First-principles data

r²SCAN gives Cu2ZnGeS2Se2 in C2, monoclinic an energy of formation of -0.50 eV/atom.
r²SCAN predicts that HfTiNb$_{2}$Si$_{4}$ in Pmmm, orthorhombic has an energy of formation of -0.41 eV/atom.
r²SCAN predicts that Mo$_{2}$WN in P6$_{3}$/mmc, hexagonal has a density of states within about 0.2 eV of the Fermi level of 0.648 states/eV per atom.
r²SCAN predicts that HfTiZr$_{4}$Si$_{4}$ in P4/m, tetragonal ((001) biaxial strain, ε = +2%) has a density of states within about 0.2 eV of the Fermi level of 0.827 states/eV per atom, an energy relative to the unstrained cell of 11.49 meV/atom and a mean in-plane stress, positive in tension of 4.755 GPa.
GGA-PBEsol gives Si$_{3}$GeSn$_{2}$ in P3m1, trigonal (-3% (0001) biaxial strain, out-of-plane dimension fixed) a density of states within about 0.4 eV of the Fermi level of 0.191 states/eV per atom, an energy relative to the unstrained cell of 24.04 meV/atom and a mean in-plane stress, positive in tension of -5.313 GPa.
MACE-MPA-0+D3(BJ) (machine-learned potential) gives C$_{4}$F$_{6}$ in R$\bar{3}$m, rhombohedral (at 4.5 GPa) a volume of 11.5 Å³/atom.
r²SCAN predicts that Sr2HfSnO6 in C2/m has a mean electron mass of 0.40 m_e.
r²SCAN predicts that VMo2S4 in C2/m has a density of states within about 0.2 eV of the Fermi level of 0.346 states/eV per atom, a spin polarisation near the Fermi level of 27.69 % and a largest spin moment on one atom of 2.238 μB.
HSE predicts that TaMnNiRh in I$\bar{4}$m2, tetragonal (+1.5% [001] uniaxial strain) (remark: doubtful: it relaxed to a cell whose proportions differ from the given one's by over 8%) has a density of states within about 0.4 eV of the Fermi level of 0.320 states/eV per atom, a largest spin moment on one atom of 4.253 μB, an energy relative to the unstrained cell of 1.984 meV/atom and a uniaxial stress, positive in tension of 3.102 GPa.
HSE gives La$_{2}$Mg$_{5}$Si$_{3}$ in P4mm, tetragonal (remark: doubtful: it includes the strain energy of another functional's geometry) an energy of formation of -0.43 eV/atom.
PET-OMat-S (machine-learned potential) predicts that CoAgAl$_{2}$ in Fm$\bar{3}$m, cubic (at 5 GPa) has a volume of 13.5 Å³/atom.
HISS gives TaSe$_{5}$ in Cmcm, orthorhombic a calculated band gap of 0.00 eV.
mBJ predicts that SrPtTeO6 in P312 (remark: doubtful) has a mean electron mass of 2.22 m_e.
LDA predicts that ZrPtO$_{4}$ in I4$_{1}$md, tetragonal (remark: doubtful: it includes the strain energy of another functional's geometry) has an energy of formation of -2.27 eV/atom.
HSE gives PbHfS$_{3}$ in R3c, rhombohedral ((0001) biaxial strain, ε = -2.4%) a calculated band gap of 1.70 eV.
WC gives Rb$_{2}$SrCdSb$_{2}$ in P$\bar{4}$m2, tetragonal (remark: doubtful: it includes the strain energy of another functional's geometry) an energy of formation of -0.59 eV/atom.
PET-OMat-S (machine-learned potential) gives Hf$_{2}$FeIn in P4/mmm, tetragonal an energy of formation of -0.21 eV/atom.
GGA-PBEsol predicts that Nb$_{3}$HfO$_{8}$ in Pmmm, orthorhombic (-2% [100] uniaxial strain) has a volume of 11.8 Å³/atom.
GGA-PBEsol predicts that Au$_{4}$Ag$_{2}$Cd$_{3}$ in C2/m, monoclinic ((010) biaxial strain, ε = -1.6%) has a density of states within about 0.2 eV of the Fermi level of 0.302 states/eV per atom, an energy relative to the unstrained cell of 4.325 meV/atom and a mean in-plane stress, positive in tension of -2.538 GPa.
GGA-PBEsol predicts that CaAu$_{4}$P$_{2}$ in R$\bar{3}$m, rhombohedral has an energy of formation of -0.28 eV/atom.
HSE predicts that wilkmanite (trinickel tetraselenide) has a density of states within about 0.2 eV of the Fermi level of 0.390 states/eV per atom.
PBEsol+DMFT predicts that MgFe2Pd9 in I4/mmm (I4/mmm order with 56% unlike pairs) has a largest lasting moment of a d shell in the paramagnet of 2.971 μB and a largest instantaneous moment of a d shell of 3.080 μB.
PBEsol+DMFT predicts that ScNbBi in I4/mmm, tetragonal (in the unit cell of ScZrBi) has a largest lasting moment of a d shell in the paramagnet of 0.116 μB, a largest instantaneous moment of a d shell of 1.743 μB and a mass enhancement of the quasiparticles of 1.073.
v2-sregTM predicts that Co$_{3}$AgCu$_{3}$ in I4mm, tetragonal has a net moment of 0.73 μB/atom.
vdW-DF3-opt2 predicts that YCu$_{2}$Si in Cmcm, orthorhombic has an energy of formation of -0.47 eV/atom.
MACE-MPA-0 (machine-learned potential) gives Pd$_{2}$CoSn$_{4}$ in C2/m, monoclinic a lowest optical phonon at the zone centre (negative if imaginary) of 51.80 cm⁻¹.
SevenNet-l3i5 (machine-learned potential) predicts that NaLi$_{2}$MoF$_{6}$ in R$\bar{3}$, rhombohedral has an elastic constant C44 of 17.19 GPa, a Poisson's ratio (Hill average) of 0.319, a longitudinal speed of sound in a polycrystal of 4.770 km/s, a transverse speed of sound in a polycrystal of 2.462 km/s and an elastic Debye temperature of 350.5 K.
r²SCAN predicts that Ru$_{3}$Ni$_{2}$GeSi$_{4}$ in Amm2, orthorhombic (in the unit cell of Co$_{3}$Ni$_{2}$GeSi$_{4}$) has a mean distance to the nearest neighbour of 2.363 Å and a mean distance from the Ru site to its 14 nearest neighbours of 2.608 Å.
LDA predicts that Li2BeSnSe4 in I-4 (at 1 GPa) has a mean electron mass of 0.28 m_e.
HSE predicts that Sc$_{6}$Bi$_{2}$SbSe$_{3}$ in C2/m, monoclinic (remark: doubtful: it includes the strain energy of another functional's geometry) has an energy of formation of -1.32 eV/atom.
GGA-PBEsol predicts that CrCu2ZnN in P4/mmm (-1.5% biaxial strain in the (001) plane) has a lattice constant a of 3.819 Å, a lattice constant c of 3.778 Å, a density of 7.788 g/cm³, a mean distance to the nearest neighbour of 2.057 Å, a shortest distance from Cr to its first shell of neighbours of 1.889 Å and a longest distance from Cr to its first shell of neighbours of 1.889 Å.
PET-MAD-S 1.6 (machine-learned potential) gives LiBi4Nb3O14 in C2/c a volume of 13.6 Å³/atom. Experiment gives it a volume of 13.56 Å³/atom (293 K, diffraction).